We ran r2SCAN+U on La3Cu2InO9 (#165) and found that its average volume per atom is 12 A^3/atom.

We ran HSE on YMoO3 (#62) and found that its average volume per atom is 12 A^3/atom.

We ran r²SCAN on RbSr2AsI2 (#194) and found that its average volume per atom is 40 A^3/atom.

We ran r²SCAN on MoCrAl2Ge2 (#5) and found that its average volume per atom is 15 A^3/atom.

We ran r2SCAN+rVV10 on Sn2NbSiS6 (P-1) and found that its average volume per atom is 23 A^3/atom.

We ran r²SCAN on Mn3Al2Sn5Si4 (P4/mmm) and found that its average volume per atom is 18 A^3/atom.

When Pt2ScInTe5 (#156) is calculated with r2SCAN+rVV10, the average volume per atom is 27 A^3/atom.

When In4WO5 (#82) is calculated with r²SCAN, the average volume per atom is 20 A^3/atom.

We ran r²SCAN on Ag2PtZrO5 (#12) and found that its average volume per atom is 14 A^3/atom.

When Ga3N2 (#164) is calculated with r²SCAN, the average volume per atom is 13 A^3/atom.

When Bi2PN (#5) is calculated with r2SCAN+rVV10, the average volume per atom is 26 A^3/atom.

We ran r2SCAN+rVV10 on SiSe (silicon monoselenide) (#2) and found that its average volume per atom is 25 A^3/atom.

When Ni2In4O9 (#63) is calculated with r2SCAN+U, the average volume per atom is 12 A^3/atom.

We ran r2SCAN+U on Zn5Fe18O32 (#82) and found that its average volume per atom is 11 A^3/atom.

When YBiO4 (P2/c) (no spin) is calculated with r2SCAN+U+rVV10, the average volume per atom is 13 A^3/atom.

When Mg2Fe2Se5 (#164) is calculated with r2SCAN+rVV10, the average volume per atom is 23 A^3/atom.

When SrSnO2 (#129) is calculated with r²SCAN, the average volume per atom is 16 A^3/atom.

We ran r²SCAN on Ti7Si3 (Cmme) and found that its average volume per atom is 16 A^3/atom.

When Ge2SeS (P21/m) is calculated with r2SCAN+rVV10, the average volume per atom is 22 A^3/atom.

When Y2Mg4C3Se (P63/mmc) is calculated with r²SCAN, the average volume per atom is 16 A^3/atom.

When Mn2AlGe2 (#8) is calculated with r²SCAN, the average volume per atom is 15 A^3/atom.

We ran r2SCAN+rVV10 on Sn3O5Te (P21/m) and found that its average volume per atom is 16 A^3/atom.

We ran r²SCAN on HfW2O6 (#14) and found that its average volume per atom is 12 A^3/atom.

We ran r²SCAN on Ag3GaSiO5 (#9) and found that its average volume per atom is 13 A^3/atom.

When FePd2Pt (P4/mmm) is calculated with r²SCAN, the average volume per atom is 14 A^3/atom.

When Ni2V2O7 (nickel pyrovanadate) (#14) is calculated with r2SCAN+U, the average volume per atom is 11 A^3/atom. In the lab, it shows a volume of 11.33 Å³/atom (diffraction).

We ran r2SCAN+rVV10 on NdPd2Sb (#14) (non-spin-polarized) and found that its average volume per atom is 21 A^3/atom.

When Co5Ga8 (P4/mmm) is calculated with r²SCAN, the average volume per atom is 14 A^3/atom.

We ran r2SCAN+rVV10 on rock-salt LaP (Fm-3m) and found that its average volume per atom is 28 A^3/atom. As measured, LaP (Fm-3m) has a volume of 27.34 Å³/atom (diffraction).

We ran r²SCAN on Ti3Mn3GeSi2 (P-6) and found that its average volume per atom is 15 A^3/atom.

We ran r²SCAN on PbGe2O6 (#150) and found that its average volume per atom is 11 A^3/atom.

When Sr5O3 (#63) is calculated with r²SCAN, the average volume per atom is 27 A^3/atom.